## InGaNSb (Pmm2)
LDA results
volume: 20.3 Å³ per atom

## SrBi₂SnO₆ (R32)
SevenNet-l3i5+D3(BJ) (machine-learned potential) results
volume: 16.6 Å³ per atom

## Ba3SrO4 (Pm-3m), +1.5% uniaxial strain along [001]
rigid-ion Morse (force field) results
volume: 20.2 Å³ per atom

## WVS₄ (P-6m2)
PBE+D3(BJ) results
volume: 17.0 Å³ per atom

## D022 VNi₃
GGA-PBE results
volume: 11.2 Å³ per atom
experiment: volume = 11.31 Å³/atom (diffraction)

## Cd₅SSe₂Te₂ (R3m)
GGA-PBE results
volume: 31.5 Å³ per atom

## LiFeP₂O₇ (P2₁), +3% biaxial strain parallel to (001)
CHGNet 0.3.0 (machine-learned potential) results
volume: 12.7 Å³ per atom
experiment: unstrained LiFeP2O7 (P21): volume = 11.60 Å³/atom (diffraction)

## rock salt BiSe
PW91 results
volume: 29.1 Å³ per atom
experiment: volume = 26.87 Å³/atom (diffraction)

## perovskite-type LaRh₃B, +1.5% strain applied along the [001] axis
MACE-MPA-0 (machine-learned potential) results
volume: 15.8 Å³ per atom
experiment: unstrained LaRh3B (Pm-3m): volume = 15.42 Å³/atom (diffraction)

## hexagonal ZnTe (P6₃mc), +0.8% biaxial strain parallel to (0001)
PBE+D3(BJ) results
volume: 28.3 Å³ per atom
experiment: unstrained ZnTe (P63mc): volume = 27.59 Å³/atom (diffraction)

## V₂O₅ (I4/mmm)
GGA-PBE results
volume: 15.7 Å³ per atom
experiment: V2O5 (Pmmn): volume = 12.80 Å³/atom (292 K, diffraction)

## CuAu-ordered InGaP₂
LAK results
volume: 23.8 Å³ per atom

## CuAu-ordered AlInAs2 (P-4m2), +2.4% biaxial strain in the (001) plane
MACE-MPA-0 (machine-learned potential) results
volume: 26.7 Å³ per atom

## Sr₂CoWS₆ (Fm-3m), pressure: 2 GPa
GGA-PBE results
volume: 20.3 Å³ per atom

## ZrHfS₄ (Cmmm)
GGA-PBEsol results
volume: 22.3 Å³ per atom

## CaMg₂Bi₂ (P-3m1)
SevenNet-l3i5 (machine-learned potential) results
volume: 30.8 Å³ per atom
experiment: volume = 29.76 Å³/atom (diffraction)